First-principles data

Ga₄InP₅ (R3m), under uniaxial strain of +2% in the [0001] direction; MS2; calculated band-gap energy: 1.43 eV
PbCO2Cl (C2/m), +2% biaxial strain in the (010) plane; hybrid DFT (HSE06); calculated band-gap energy: 4.31 eV
LiSe₂Zr (P3̄m1), under uniaxial strain of -0.75% in the [0001] direction; hybrid DFT (HSE06); density of states N(E) averaged over approximately EF ± 0.2 eV: 0.350 states/eV per atom; mean Fermi velocity ⟨vF⟩: 5.982 10⁵ m/s; elastic strain energy: 0.309 meV per atom; uniaxial stress (tension positive): -0.689 GPa
Cu₅Sn₂ (P4/mmm); MACE-MPA-0 (machine-learned potential); E_form: 0.09 eV/atom
GeS₄Sb₂ (R3̄m), ε_biax = -1% in the (0001) plane; r2SCAN+rVV10; unit-cell parameter a: 3.826 Å; unit cell dimension c: 37.62 Å; D_calc: 4.641 g/cm3; ⟨dNN⟩: 2.663 Å; shortest Ge–neighbor distance in the first coordination shell: 2.690 Å; distance from Ge to its farthest first-shell neighbor: 2.690 Å
La₃MgY₂ (P4/mmm); mBEEF; E_form: 0.00 eV/atom
Au₃NPd (Pm3̄m); hybrid DFT (HSE06); E_form: 0.63 eV/atom
wurtzite BSb; PET-OMAD-S (machine-learned potential); atomic volume: 17.8 A^3/atom
hexagonal-diamond Ge (P63/mmc); DFT-LDA (remark: without LO-TO splitting); highest phonon wavenumber at q = 0 (without LO–TO splitting): 299 cm-1 [observed: highest zone-centre phonon 299 cm⁻¹ (4-layer polytype, powder, Raman)]
Co3PtSi4 (R3); PET-OMat-S (machine-learned potential); compression modulus: 207 GPa
SiSn (P-6m2); DFT-LDA; atomic volume: 26.1 A^3/atom
AsBeCs (P4/nmm); GW (G0W0@PBE); calculated band-gap energy: 1.33 eV